Formula & Symmetry & Theory & V/N [Å3/atom] & lab value \\
\hline
ReO3-type CaHfF$_{6}$ & - & r²SCAN+rVV10 & 19.1 & - \\
orthorhombic S4 Sc2 Sr1 & Pnma & HSE06 & 21.6 & volume 21.44 Å³/atom (diffraction) \\